Computed values

Ni6CuAgAl4 (I4/mmm); BEEF-vdW; theoretical band gap: 0.00 eV
NiAu (Pm-3m); WC; theoretical band gap: 0.00 eV
L12 CrPt3 (Pm-3m), +3% biaxial strain in the (110) plane, other dimensions held; WC; theoretical band gap: 0.00 eV
2H-CuAlO2 (P6_3/mmc), +1.5% biaxial strain in the (10-10) plane; r2SCAN+D4; theoretical band gap: 2.06 eV
Ti2Mo8AlNi (P-1), at 3 GPa; HSE06; theoretical band gap: 0.00 eV
Cu2BiBSe4 (Ama2); PBEsol; theoretical band gap: 0.00 eV
Mo2VSi2 (P4/mbm), +2.4% biaxial strain in the (001) plane, other dimensions held; r²SCAN; theoretical band gap: 0.00 eV
SnPt2S2Se4 (P3m1); r²SCAN; theoretical band gap: 0.00 eV
Cd2Hg2SeTe3 (Cm); revPBE0; theoretical band gap: 1.07 eV
Ag2PbSnO4 (P-6m2); HSE06; theoretical band gap: 0.76 eV
HfTeHI (R3m), +4.5% shear strain between [1-100] and [0001]; HSE06+D3; theoretical band gap: 2.02 eV
RaCrS2 (P4/nmm), +4.5% biaxial strain in the (001) plane; LDA; theoretical band gap: 0.00 eV
Pb3SnS2Se2 (Pmm2), +0.5% uniaxial strain along [100]; mBJ; theoretical band gap: 0.57 eV
TaRuPd4 (F-43m); HISS; theoretical band gap: 0.00 eV
Zr6FeGaSn (P-6), -2% biaxial strain in the (0001) plane; r²SCAN; theoretical band gap: 0.00 eV
Li2O (Pnma), -1.5% uniaxial strain along [001]; LDA; theoretical band gap: 5.92 eV; vs experiment: unstrained Li2O (Fm-3m): band gap 8.0 eV (single crystal)
V2Pt2S6TeSe (P1), spins ferromagnetic; HSE06+D3(BJ); theoretical band gap: 0.00 eV
C4H9NO2Se (P-1), on the lattice of C4H9NO2S; GW (G₀W₀@PBEsol); theoretical band gap: 6.65 eV
LiAl2IO6 (R3), on the lattice of LiNi2IO6; HSE06; theoretical band gap: 4.42 eV
BaCu3O4 (Cmmm), +2.25% uniaxial strain along [001]; LDA (remark: doubtful); theoretical band gap: 0.00 eV
Al5GaN5As (P1), +2.4% biaxial strain in the (001) plane; DD-PBE0; theoretical band gap: 1.88 eV
CaPb2Br6 (R-3m); r2SCAN0; theoretical band gap: 4.46 eV
Li2ZnSnS4 (P-42c); SOGGA11-X; theoretical band gap: 5.14 eV; vs experiment: Li2ZnSnS4 (Pc): band gap 2.87 eV (powder, diffuse reflectance)
TaWV2Se8 (Imm2), spins ferromagnetic; HLE17; theoretical band gap: 0.00 eV
SeS (P1), +1% biaxial strain in the (001) plane; HSE06+D3; theoretical band gap: 2.71 eV
SrTa2O6 (P4/mmm); HSE06; theoretical band gap: 3.56 eV; vs experiment: SrTa2O6 (phase not stated): band gap 4.4 eV (powder)
Ga6As3P2Sb (Cm); TASK; theoretical band gap: 0.85 eV
coesite (SiO2) (C2/c); mBJ; theoretical band gap: 8.11 eV; vs experiment: SiO2 (α-quartz, P3121): band gap 8.9 eV
Mn4Co8ZnIn3 (Pm-3m), +1% biaxial strain in the (110) plane, other dimensions held; HSE06; theoretical band gap: 0.00 eV
SrSO3 (P2_1/m); PBEsol; theoretical band gap: 4.35 eV
In3Al2N2As3 (R3m), +2.4% biaxial strain in the (0001) plane; HSE06; theoretical band gap: 0.00 eV
Fe5Co6In (Immm); HSE06; theoretical band gap: 0.00 eV